First-principles data

[G0W0 from r2SCAN] NaInSe2 (R-3m), structure from r2SCAN relaxation: calculated minimum direct band gap = 2.46 eV
[LC-ωPBE] 2H-stannic sulfide (P-3m1), using the r2SCAN-rVV10 relaxed structure: calculated minimum direct band gap = 7.41 eV; vs measured: smallest direct gap = 2.88 eV (optical measurement)